Calculated properties

Formula	Symmetry	Case	Method	Remark	Result	measured
AgAlSSe	I2$_{1}$2$_{1}$2$_{1}$	-	SG4	-	volume 22.2 Å^3/atom	-
HfTiSi	P4/nmm	-	DFT (r2SCAN)	-	lowest zone-center optical phonon frequency (negative if imaginary) 109.4 cm⁻¹	-
L12 MnNi3	Pm-3m	+2% uniaxial strain along [110]	hybrid DFT (HSE06)	-	magnetic moment per atom 1.47 μB per atom	unstrained MnNi3 (Cu3Au type (L1_2), Pm-3m): saturation moment per atom = 1.02 μB
TlNbOBr$_{4}$	C2	strained +3.6% in shear between [010] and [100]	hybrid DFT (HSE06)	-	calculated min. direct gap 2.103 eV	-
MgScRuCu	F-43m	-	hybrid DFT (HSE06)	-	lowest zone-center optical phonon frequency (negative if imaginary) 131.3 cm⁻¹	-
L21 MnCo$_{2}$Ge	-	biaxial ε$_{∥}$ = -3%, (001) plane	DFT (r2SCAN)	without LO-TO splitting	highest phonon wavenumber at q = 0 (without LO–TO splitting) 296 cm⁻¹	-
TaRhGe	F-43m	-	PET-OMat-S (machine-learned potential)	-	polycrystalline P-wave velocity 4.988 km/s; transverse sound velocity v$_{t}$ of the polycrystalline aggregate 2.258 km/s; Debye temperature (elastic) 290.3 K	-
zincblende SiGe	-	-	DFT (LDA)	-	volume 20.8 Å^3/atom	-
PdPtSi$_{2}$	Pmn2$_{1}$	-	LAK	-	average DOS within approximately ±0.2 eV of the Fermi level 0.253 states/eV per atom	-
GaAl3N2As2	P3m1	-	hybrid DFT (HSE06)	-	ΔE$_{f}$ -0.43 eV per atom	-
CoSn	P6$_{3}$/mmc	-	DFT (r2SCAN)	-	calculated band gap E$_{g}$ 0.00 eV	CoSn (P6/mmm): band gap = 0 eV (metallic, no gap)
Al$_{2}$AsSb	P3m1	-	PET-OMAD-S (machine-learned potential)	-	volume 25.9 Å^3/atom	-
B1 barium monoxide	-	biaxial ε$_{∥}$ = +0.5%, (110) plane	DFT (r2SCAN)	-	lowest zone-center optical phonon frequency (negative if imaginary) 92.10 cm⁻¹	-
ZrTaAg	P4/nmm	-	DFT (r2SCAN)	-	bulk resistivity at room temperature 31.0 micro-ohm cm	-
BaSrPd2Ag	C2	-	DFT (r2SCAN)	-	volume 25.7 Å^3/atom	-
silver aluminum disulfide	P$\bar{4}$m2	under 1 GPa	DFT (r2SCAN)	-	volume change -1.354 %	-
SrZnSi	P6$_{3}$/mmc	using the BaZnSi cell parameters	DFT (r2SCAN)	-	e-ph resistivity at 300 K (I ∥ ab) 74.04 micro-ohm cm; phonon-induced electrical resistivity in the c direction at 300 K 256.8 micro-ohm cm; e-ph coupling constant 0.394; 300 K electron mean free path 5.265 nm	-
Cd5ZnSeS3Te2	Cm	-3% biaxial strain in the (010) plane	DFT (r2SCAN)	-	lowest zone-center optical phonon frequency (negative if imaginary) 31.76 cm⁻¹	-
Pb2HgZnTe4	Pmm2	-	PET-OMAD-S (machine-learned potential)	doubtful: it relaxed to a cell whose proportions differ from the given one's by over 8%	lowest zone-center optical phonon frequency (negative if imaginary) 15.34 cm⁻¹	-
Sr4PbTe3Se2	Cm	-	hybrid DFT (HSE06)	-	calculated band gap E$_{g}$ 2.37 eV	-
half-Heusler MgPdSb	F-43m	-	WC	-	average DOS within approximately ±0.2 eV of the Fermi level 0.415 states/eV per atom; mean Fermi velocity ⟨v$_{F}$⟩ 8.099 10⁵ m/s	-
AlIn$_{5}$P$_{6}$	P$\bar{3}$1m	-	hybrid DFT (HSE06)	-	bulk modulus 90 GPa	-
K2Na2OSe	P4mm	+1.6% biaxial strain in the (100) plane	DFT (r2SCAN)	-	lattice constant c 7.191 Å; mass density 2.645 g/cm3; average nearest-neighbour interatomic distance 2.724 Å; d$_{min}$(Na–first shell) 2.484 Å; maximum distance from Na to its first-shell neighbors 2.532 Å	-
Pb$_{2}$Cd$_{2}$S$_{3}$Te	Pm	+1.5% uniaxial strain parallel to [010]	r2SCAN+SOC	-	strain energy E$_{s}$ 0.724 meV/atom; σ (uniaxial, tension positive) 0.507 GPa	-